Simulation summary

SOGGA11-X gives Ca₂PbCl₆ in P3̄1m, trigonal (biaxially strained by +1.5% in the (0001) plane) a theoretical smallest direct gap of 6.600 eV.
r2SCAN+rVV10 predicts that NbV₂S₅Se in P3m1, trigonal has a density of states within about 0.2 eV of the Fermi level of 0.488 states/eV per atom, a spin polarisation near the Fermi level of 63.12 % and a largest spin moment on one atom of 1.241 μB.
hybrid DFT (HSE06) predicts that Ta₄Pd in I4/m, tetragonal has an elastic constant C33 of 281.4 GPa, an elastic constant C44 of 74.35 GPa, a Poisson's ratio (Hill average) of 0.358, a longitudinal speed of sound in a polycrystal of 4.320 km/s, a transverse speed of sound in a polycrystal of 2.029 km/s and an elastic Debye temperature of 262.1 K.
BLYP+SOC gives AlB2-type CrB₂ (biaxially strained by +1% in the (0001) plane) a density of states within about 0.2 eV of the Fermi level of 0.907 states/eV per atom, a largest spin moment on one atom of 0.604 μB and a largest orbital moment on one atom, in size of 0.021 μB. In experiments on unstrained CrB2 (hexagonal C32 (AlB2-type), P6/mmm), the ordered moment is 0.5 μB (single crystal, for Cr, neutron scattering).
hybrid DFT (HSE06) predicts that Cs₆AgAuSe₂ in P6̄m2, hexagonal has a density of 3.425 g/cm³, a mean distance to the nearest neighbour of 3.593 Å, a lattice constant a of 8.847 Å, a lattice constant c of 9.014 Å and a mean distance from the Se site to its 6 nearest neighbours of 3.386 Å.
PET-OMAD-S+D3(BJ) (machine-learned potential) predicts that C₄H₃Cl₂NS in P2₁/c, monoclinic (remark: without LO-TO splitting) has a highest zone-center phonon frequency of 3129 cm-1.
PET-MAD-S 1.6 (machine-learned potential) gives CsICl6 in R-3 a bulk modulus of 10 GPa.
HSE03 gives Hf5Al2N3 in R-3m a theoretical band gap of 0.0 eV.